Simulation summary

LAK run on rhombohedral BaIr (No. 166) finished: volume = 38.5 Å³ per atom
HSE06+D3(BJ) run on rhombohedral ZnS (No. 166) finished: volume = 19.5 Å³ per atom [expt.: ZnS (4-layer polytype, P63mc): volume = 19.81 Å³/atom (diffraction)]
PET-OMat-S (machine-learned potential) run on monoclinic Al2Ga2N3As (No. 8) finished: volume = 13.7 Å³ per atom
PET-OMat-S (machine-learned potential) run on cubic pyrochlore Ca2Ta2O7, uniaxial [111] strain of -4.5% finished: volume = 12.9 Å³ per atom [expt.: unstrained Ca2Ta2O7 (Fd-3m): volume = 12.67 Å³/atom (diffraction)]
N12 run on rhombohedral Sn4STe3 (No. 166), uniaxial [11-20] strain of +2% finished: volume = 29.5 Å³ per atom
r2SCAN+SOC run on trigonal Rb2LiIrBr6 (No. 164) finished: volume = 30.6 Å³ per atom
r²SCAN run on Zr5Nb3 (P4/mmm) finished: volume = 21.0 Å³ per atom
GGA-PBEsol run on monoclinic SrH2CaO2BrCl (No. 8) finished: volume = 18.0 Å³ per atom
PET-OMAD-S (machine-learned potential) run on monoclinic CuAg2C3N3S3 (No. 8), ε_biax = +1.2% in the (001) plane finished: volume = 20.1 Å³ per atom
HSE run on orthorhombic LiZrNO (No. 59) finished: volume = 10.9 Å³ per atom
HSE run on monoclinic Y5InN6 (No. 10), ε_biax = +0.8% in the (010) plane finished: volume = 14.4 Å³ per atom
GGA-PBEsol run on tetragonal CaMgSi2Al (No. 119) (remark: doubtful: two programs disagree under PBEsol) finished: volume = 19.6 Å³ per atom
HISS run on cubic Co3NiSi8 (No. 221), ε_biax = +4.5% in the (110) plane finished: volume = 12.8 Å³ per atom
r²SCAN run on monoclinic Ge5Pb3C6 (No. 8) finished: volume = 17.1 Å³ per atom
HSE run on NaCl-type ScSe, ε_biax = +1.5% in the (110) plane finished: volume = 20.4 Å³ per atom [expt.: unstrained ScSe (Fm-3m): volume = 20.09 Å³/atom (diffraction)]
GGA-PBEsol run on Co3Al (Fm-3m) finished: volume = 11.0 Å³ per atom
HSE run on rhombohedral CdGaSbS (No. 160) finished: volume = 27.3 Å³ per atom
BEEF-vdW run on hexagonal ScZrSnN (No. 187) finished: volume = 17.3 Å³ per atom
GGA-PBEsol run on tetragonal CuAgGaBO4 (No. 82) finished: volume = 10.3 Å³ per atom
HSE run on tetragonal Sr2PtH4 (No. 139) finished: volume = 14.8 Å³ per atom
GGA-PBEsol run on Co3Ni (Pm-3m), at 1.5 GPa finished: volume = 10.3 Å³ per atom
PBEsol+D3(BJ) run on RbSe (P-6m2) finished: volume = 34.3 Å³ per atom
vdW-DF2 run on GeSb2SeTe3 (R3m) finished: volume = 35.0 Å³ per atom
HSE run on rhombohedral Cd5S4Se (No. 160), under 2 GPa pressure finished: volume = 25.3 Å³ per atom